{"formula": "CuNi3O4 (copper nickel oxide)", "sg": "No. 65", "xc": "DFT-r2SCAN", "calculated smallest direct gap [eV]": 0.62}
{"formula": "Na4Ag3Cl7 (sodium silver chloride)", "sg": "No. 139", "xc": "DFT-HSE06", "calculated smallest direct gap [eV]": 4.54}
{"formula": "LaKP2S6", "sg": "No. 4", "xc": "DFT-HSE06", "calculated smallest direct gap [eV]": 3.74}
{"formula": "Li2NiPtO4", "sg": "P2/m", "xc": "DFT-HSE06", "calculated smallest direct gap [eV]": 2.91, "density ρ [g/cc]": 7.40}
{"formula": "BaCu2O4 (barium copper oxide)", "sg": "No. 69", "xc": "DFT-HSE06", "calculated smallest direct gap [eV]": 3.00}
{"formula": "RhBi2S4Cl", "sg": "No. 12", "xc": "DFT-HSE06", "calculated smallest direct gap [eV]": 1.57}
{"formula": "Na9Fe3S8 (sodium iron sulfide)", "sg": "No. 8", "xc": "DFT-r2SCAN", "calculated smallest direct gap [eV]": 1.12}
{"formula": "Rb2LiScCl6", "sg": "Fm-3m", "xc": "DFT-HSE06", "calculated smallest direct gap [eV]": 5.35}
{"formula": "VIrGe", "sg": "F-43m", "xc": "DFT-r2SCAN", "calculated smallest direct gap [eV]": 1.35}
{"formula": "IrCaSiO5", "sg": "No. 15", "xc": "DFT-r2SCAN", "calculated smallest direct gap [eV]": 0.24}
{"formula": "BaTeO3", "sg": "R3m", "xc": "DFT-HSE06", "calculated smallest direct gap [eV]": 2.93, "lab value": "BaTeO3 (P21/m): smallest direct gap = 3.8 eV (powder, diffuse reflectance)"}
{"formula": "EuBi(BO3)2", "sg": "R-3", "xc": "DFT-r2SCAN", "calculated smallest direct gap [eV]": 0.17}
{"formula": "Cr3Na2Si2O8", "sg": "No. 79", "xc": "r2SCAN+U", "calculated smallest direct gap [eV]": 2.24}
{"formula": "RbNbF6", "sg": "Fm-3m", "xc": "DFT-HSE06", "calculated smallest direct gap [eV]": 7.78}
{"formula": "Li2SrTiO4", "sg": "I-4", "xc": "r2SCANh", "calculated smallest direct gap [eV]": 5.87, "density ρ [g/cc]": 3.28, "decomposition energy ΔEd (compound minus competing phases) [meV/atom]": 160}
{"formula": "TlHgF3 (thallium mercury fluoride)", "sg": "No. 62", "xc": "DFT-HSE06", "calculated smallest direct gap [eV]": 3.74}